First-principles data

Formula & Symmetry & Case & Functional & Remark & Result & experimental value \\
\hline
chalcopyrite ZnSiP$_{2}$ & - & - & MS2 & - & unit-cell parameter a 5.367 angstrom; cell length c 10.437 angstrom & a = 5.398 Å (chalcopyrite, X-ray diffraction) \\
chalcopyrite CuInTe$_{2}$ & - & - & rVV10 & - & single-crystal elastic constant C33 57.5 GPa; single-crystal elastic constant C44 24.7 GPa; single-crystal elastic constant C66 25.3 GPa & - \\
C15 ScIr$_{2}$ & - & - & r2SCANh & - & formation energy -0.84 eV/atom & formation enthalpy = -199 kJ/mol (by direct synthesis calorimetry) \\
C15 YbAl$_{2}$ & - & - & DFT-HSE06 & - & unit-cell parameter a 7.974 angstrom & a = 7.877 Å (Cu2Mg type) \\
Pd(IO3)2 & Pbca & - & PBE+D3 & - & volume 14.8 Å³/atom & volume = 14.76 Å³/atom (293 K, diffraction) \\
CsBi3Se5 & Pnma & - & AM05 & - & volume 33.0 Å³/atom & volume = 32.86 Å³/atom (293 K, diffraction) \\
B2 TmCd & - & - & PBE+D3 & - & single-crystal elastic constant C33 86.1 GPa; single-crystal elastic constant C44 50.8 GPa; single-crystal elastic constant C66 50.8 GPa & - \\
InVO4 & Cmcm & on the r2SCAN structure & mTASK & - & calculated minimum direct band gap 4.26 eV & - \\
monoclinic Ti$_{3}$O$_{5}$(OH)$_{2}$ & C2/m & at the r2SCAN+rVV10 geometry & B3LYP & - & calculated E$_{g}$ 5.03 eV & Ti3O5(OH)2 (layered trititanate, C2/m): band gap = 3.65 eV (nanostructure, UV-vis diffuse reflectance) \\
CsCl-type TlI & Pm$\bar{3}$m & - & AM05 & - & unit-cell parameter a 4.198 angstrom & a = 4.198 Å (CsCl type) \\
hexagonal Pr$_{2}$O$_{3}$ & - & - & vdW-DF-cx & 4f levels left out & calculated E$_{g}$ 3.76 eV & band gap = 3.8 eV (hexagonal) \\
rock-salt RbI & Fm$\bar{3}$m & - & revPBE+D3 & - & single-crystal elastic constant C33 27.1 GPa; single-crystal elastic constant C44 2.1 GPa; single-crystal elastic constant C66 2.1 GPa & C44 = 2.79 GPa (300 K) \\
Bi7O5F11 & C2 & on the r2SCAN structure & G₀W₀@HSE06 & - & calculated minimum direct band gap 6.45 eV & band gap = 4.05 eV (UV-vis diffuse reflectance) \\
tetragonal BaNd$_{2}$ZnO$_{5}$ & I4/mcm & - & DFT-HSE06 & 4f levels left out & calculated minimum direct band gap 4.74 eV & - \\
orthorhombic Ba$_{2}$YInSe$_{5}$ & Cmc2$_{1}$ & - & vdW-DF3-opt2 & - & unit-cell parameter a 4.266 angstrom; cell length b 18.719 angstrom; cell length c 13.253 angstrom & a = 4.252, b = 18.74, c = 13.271 Å (153 K, diffraction, on the paper's own axes) \\
B3 BeSe & - & structure relaxed at the r²SCAN level & HSE06 with spin-orbit coupling & - & calculated minimum direct band gap 5.23 eV & smallest direct gap = 5.5 eV (zincblende, direct gap at zone centre) \\